{"formula": "orthorhombic RbGeF3", "sg": "Amm2", "xc": "DFT-r2SCAN", "volume [Å³ per atom]": 18.9}
{"formula": "orthorhombic FeSb2", "sg": "Pnnm", "xc": "DFT-r2SCAN", "volume [Å³ per atom]": 21.1, "measured": "volume 20.32 Å³/atom (diffraction)"}
{"formula": "PtO2", "sg": "Pnma", "xc": "DFT-r2SCAN", "volume [Å³ per atom]": 11.3}
{"formula": "MgIn2Cl4", "sg": "Fd-3m", "xc": "DFT-r2SCAN", "volume [Å³ per atom]": 31.6}
{"formula": "tetragonal Pb3TiO6", "sg": "P4bm", "xc": "DFT-r2SCAN", "volume [Å³ per atom]": 14.9}
{"formula": "tetragonal Na2CdO2", "sg": "I4/mmm", "xc": "DFT-r2SCAN", "volume [Å³ per atom]": 15.1}
{"formula": "rhombohedral AgBiO2", "sg": "R-3m", "xc": "DFT-r2SCAN", "volume [Å³ per atom]": 18.4}
{"formula": "orthorhombic SrNiPt2Al2", "sg": "Cmmm", "xc": "DFT-r2SCAN", "volume [Å³ per atom]": 17.3}
{"formula": "monoclinic Li2Ni2CoO5", "sg": "C2/m", "xc": "r2SCAN+U", "volume [Å³ per atom]": 8.4}
{"formula": "tetragonal CsTlC4O4", "sg": "I-4m2", "xc": "DFT-r2SCAN", "volume [Å³ per atom]": 18.8}
{"formula": "hexagonal Ni3In2Ga", "sg": "P6/mmm", "xc": "r2SCAN+rVV10", "volume [Å³ per atom]": 15.9}
{"formula": "CaAlSi", "sg": "P63/mmc", "xc": "DFT-r2SCAN", "volume [Å³ per atom]": 22.1}
{"formula": "cubic KLiBaZnF6", "sg": "F-43m", "xc": "DFT-r2SCAN", "volume [Å³ per atom]": 13.0}
{"formula": "monoclinic Tl2HfSnSe4", "sg": "C2/c", "xc": "r2SCAN+rVV10", "volume [Å³ per atom]": 27.4}
{"formula": "orthorhombic Rb2HfO3", "sg": "Cmcm", "xc": "DFT-r2SCAN", "volume [Å³ per atom]": 19.3}
{"formula": "monoclinic RbNbOI4", "sg": "C2", "xc": "optB86b-vdW", "volume [Å³ per atom]": 33.5}